Computed values

When Co2N [Pnnm, orthorhombic] (+2.4% biaxial strain in the (001) plane) is calculated with DFT-PBEsol (remark: without LO-TO splitting), the maximum zone-center phonon frequency (no LO-TO splitting) is 608 cm-1.
When Sn3N4 [R-3m] is calculated with PET-OMAD-S (machine-learned potential) (remark: without LO-TO splitting), the maximum zone-center phonon frequency (no LO-TO splitting) is 645 cm-1.
When AlGa3P2Sb2 [C2] (-1% biaxial strain in the (100) plane) is calculated with DFT-PBEsol (remark: without LO-TO splitting), the maximum zone-center phonon frequency (no LO-TO splitting) is 426 cm-1.
When NaNiTiS4 [Cm] (at 2.5 GPa) is calculated with DFT-r2SCAN (remark: without LO-TO splitting), the maximum zone-center phonon frequency (no LO-TO splitting) is 412 cm-1.
We ran PET-MAD-S 1.6 (machine-learned potential) on Sr4Te3 [R-3m, rhombohedral] (+1% uniaxial strain along [11-20]) (remark: without LO-TO splitting) and found that its maximum zone-center phonon frequency (no LO-TO splitting) is 162 cm-1.
We ran DFT-r2SCAN on Al4PAsSb2 [P-4m2] (remark: without LO-TO splitting) and found that its maximum zone-center phonon frequency (no LO-TO splitting) is 402 cm-1.
We ran DFT-PBEsol on Mn7S3Te4 [Imm2, orthorhombic] (remark: not the ground state; without LO-TO splitting) and found that its maximum zone-center phonon frequency (no LO-TO splitting) is 305 cm-1.
We ran DFT-r2SCAN on SnPb3STeSe2 [Pmm2, orthorhombic] (+1% uniaxial strain along [100]) (remark: without LO-TO splitting) and found that its maximum zone-center phonon frequency (no LO-TO splitting) is 199 cm-1.
When GaAl4Sb3As2 [R3m, rhombohedral] is calculated with DFT-r2SCAN (remark: without LO-TO splitting), the maximum zone-center phonon frequency (no LO-TO splitting) is 367 cm-1.
When Ba2AlO3Cl [P4/nmm, tetragonal] is calculated with DFT-PBEsol (remark: without LO-TO splitting), the maximum zone-center phonon frequency (no LO-TO splitting) is 688 cm-1.
When ilmenite NiTiO3 (+4.5% uniaxial strain along [1-100], other dimensions held) is calculated with DFT-PBEsol (remark: not the ground state; without LO-TO splitting), the maximum zone-center phonon frequency (no LO-TO splitting) is 626 cm-1. In the lab, unstrained NiTiO3 (R-3) shows a highest zone-centre phonon of 705 cm⁻¹ (powder, Raman spectroscopy).
We ran DFT-HSE06 on Ga3Al2P2Sb3 [R3m, rhombohedral] (remark: without LO-TO splitting) and found that its maximum zone-center phonon frequency (no LO-TO splitting) is 390 cm-1.